Simulation summary

formula, space group, case, functional, result, measured
c-BN, -, -, SCAN, volume per atom 5.9 Å³/atom, volume = 5.91 Å³/atom (diffraction)
HfTiS₂Se₂, -, isolated sheet, AM05, EA 5.38 eV, -
Sc2AlN3, Immm, "neutral N vacancy (site 2 of 2), 30-atom cell", DFT (PBE), average outward movement of the atoms coordinating the defect site 0.072 Å; largest displacement magnitude among host-lattice atoms 0.107 Å, -
β-InSe, No. 194, -, PBE+D3(BJ), a 4.033 Å; length of lattice vector c 16.77 Å; ρ 5.447 g cm⁻³; average nearest-neighbor distance 2.661 Å; average layer-to-layer distance 8.387 Å, "a = 4, c = 16.62 Å (β, exfoliated flakes, X-ray diffraction), density = 5.55 g/cm³ (hexagonal)"